Task: estimate the r²SCAN result for V2CH2 (C2/m).
Answer: volume 9.5 Å³ per atom

Q: What does HSE give for ordered In0.8Ga0.2As (C2)?
A: The volume is 27.3 Å³ per atom.

Q: What does r²SCAN give for Hf29TiO32N18 (Cm)?
A: The volume is 13.8 Å³ per atom.

Q: What does HSE give for MgNiO2 (I41/amd)?
A: The volume is 9.2 Å³ per atom.

Q: What does r²SCAN give for Tl2W2O7 (P2_1/c)?
A: The volume is 15.4 Å³ per atom.

Q: What does r2SCAN+rVV10 give for LiNbO2F2 (P2_1/c)?
A: The volume is 11.1 Å³ per atom.

Q: What does r²SCAN give for Li6Mg5Sb4O16F4 (I-4)?
A: The volume is 11.1 Å³ per atom.

Q: What does r2SCAN+rVV10 give for NiTiF8 (C2/m)?
A: The volume is 11.3 Å³ per atom.

Q: What does r²SCAN give for Lu6Os6Ga17 (Fm-3m)?
A: The volume is 17.4 Å³ per atom.

Q: What does r²SCAN give for L12 PdCu3?
A: The volume is 12.4 Å³ per atom.
Experimentally, PdCu3 (Pm-3m) has a volume of 12.56 Å³/atom (diffraction).

Task: estimate the GGA-PBEsol result for cadmium niobate (Ima2).
Answer: volume 12.7 Å³ per atom
In experiments on Cd2Nb2O7 (Fd-3m), the volume is 12.67 Å³/atom (diffraction).

Q: What does r2SCAN+rVV10 give for HgGaS2Cl (I-42d)?
A: The volume is 23.8 Å³ per atom.

Task: estimate the r2SCAN+U result for W9PoO30 (P-1).
Answer: volume 13.2 Å³ per atom

Task: estimate the r²SCAN result for Sr3Ca3RhPd2 (P-62m).
Answer: volume 28.8 Å³ per atom

Q: What does r²SCAN give for lutetium oxide hydroxide (Pnma)?
A: The volume is 12.6 Å³ per atom.

Q: What does r2SCAN+U give for Ag6Mn5FeF36 (P-1)?
A: The volume is 12.8 Å³ per atom.

Task: estimate the r2SCAN+rVV10 result for cobalt arsenide sulfide (P2_13).
Answer: volume 14.2 Å³ per atom
Experiment gives CoAsS (Pca21) a volume of 14.51 Å³/atom (diffraction).

Task: estimate the r²SCAN result for WMo2Ni3Pd3 (Pmmn).
Answer: volume 13.5 Å³ per atom

Q: What does GGA-PBEsol give for bismuth pyrotitanate (I-42d)?
A: The volume is 12.7 Å³ per atom.

Task: estimate the r²SCAN result for SrRu2Al2B (P4/mmm).
Answer: volume 17.0 Å³ per atom

Q: What does r²SCAN give for Sr7Ge2S6 (Fmm2)?
A: The volume is 29.5 Å³ per atom.

Task: estimate the r²SCAN result for Co16Al14SiB (Amm2).
Answer: volume 11.1 Å³ per atom

Q: What does r2SCAN+U give for Li15CuNi4(PO4)8 (P1)?
A: The volume is 10.8 Å³ per atom.

Q: What does r²SCAN give for NiMoN2 (P-6m2)?
A: The volume is 10.9 Å³ per atom.

Q: What does r²SCAN give for Ti5Al3Bi (I4/mmm)?
A: The volume is 17.5 Å³ per atom.

Task: estimate the r²SCAN result for Mg3Si2Te6 (P-31c).
Answer: volume 29.3 Å³ per atom

Task: estimate the r²SCAN result for SrRu2O6 (P-31m).
Answer: volume 13.8 Å³ per atom

Task: estimate the r²SCAN result for CaTbPd2P2 (P6_3/mmc).
Answer: volume 19.4 Å³ per atom

Q: What does r2SCAN+rVV10 give for Ba9Ir2 (Im-3)?
A: The volume is 51.5 Å³ per atom.

Task: estimate the r2SCAN+rVV10 result for Rb3Rh9In3Sn8 (P-6m2).
Answer: volume 25.1 Å³ per atom

Task: estimate the r²SCAN result for Heusler Ni2ZnGe.
Answer: volume 11.8 Å³ per atom

Q: What does r²SCAN give for FeIr4 (I4/m)?
A: The volume is 13.9 Å³ per atom.